Calculated properties

MgTe (P63/mmc) was studied in r2SCAN+rVV10, where its volume equals 31.4 Å³/atom. In the lab, MgTe (P63mc) shows a volume of 33.00 Å³/atom (diffraction).